First-principles data

[r2SCAN] tetragonal LaC2 (space group I4/mmm), +0.8% uniaxial strain along [001]: volume = 17.2 Å³/atom; vs lab value: unstrained LaC2 (I4/mmm): volume 16.95 Å³/atom (diffraction)
[optB88-vdW] yttrium orthoaluminate (YAlO3) (space group Pnma): calculated lowest direct band-gap energy E_dir = 5.654 eV
[PBEsol] Ba2LaAg5S6 (space group C2/m), +2.4% (001) biaxial strain, out-of-plane dimension fixed: effective mass of electrons = 0.56 m₀
[PBEsol] CoNiCu (space group I4mm), ε_[110] = -0.5%, uniaxial: magnetic moment = 0.73 Bohr magnetons per atom
[HSE06@PBE] InGa3Se2S2 (space group P3m1), at 6 gigapascals: calculated VBM–CBM gap = 1.52 eV
[SevenNet-l3i5 (machine-learned potential)] OsNi2Si (space group Fm-3m), fixed MnNi2Si cell: minimum optical phonon frequency ω_min at the Γ point (imaginary modes negative) = -33.78 cm^-1
[PET-MAD-S 1.6 (machine-learned potential)] Nb6CN2 (space group P312): Hill-averaged shear modulus GH = 82.26 GPa, Hill Young's modulus EH = 219.1 GPa, elastic stiffness coefficient c11 = 317.8 GPa, elastic stiffness coefficient c12 = 148.5 GPa, elastic stiffness coefficient c13 = 175.2 GPa, elastic stiffness coefficient c33 = 317.6 GPa
[PBE] VMnP (space group P4/nmm): magnetic moment = 0.35 Bohr magnetons per atom
[PBEsol0] CdVBiO6 (space group P-1): calculated lowest direct band-gap energy E_dir = 2.878 eV
[HSE06] ordered W0.5Mo0.5S2, free-standing 2D crystal, uniaxial ΔL/L0 = -0.75% along the in-plane direction orthogonal to a shortest lattice vector: VBM depth below vacuum = 6.27 eV
[PBE] Ta2NbC3 (space group P-62c): density of states within about 0.4 eV of the Fermi energy = 0.559 states/eV per atom
[PBEsol] NiVSbO6 (space group Cc) (remark: not the ground state): volume = 13.6 Å³/atom
[MACE-MPA-0 (machine-learned potential)] ordered SnS0.75Se0.25, free-standing 2D crystal, +0.75% in-plane biaxial strain: energy relative to the unstrained structure = 0.735 meV/atom, mean normal membrane stress (tension positive) = 0.679 N/m
[PBEsol] CrPSe4, free-standing 2D crystal, +1.2% in-plane biaxial strain: magnetic moment = 0.50 Bohr magnetons per atom
[revPBE] Sc6BSnSi (space group P-6): density of states within about 0.2 eV of the Fermi energy = 1.544 states/eV per atom
[PET-OMat-S (machine-learned potential)] NbSiBi (space group P4/nmm) (remark: without LO-TO splitting): highest optical phonon frequency at Γ = 343 cm^-1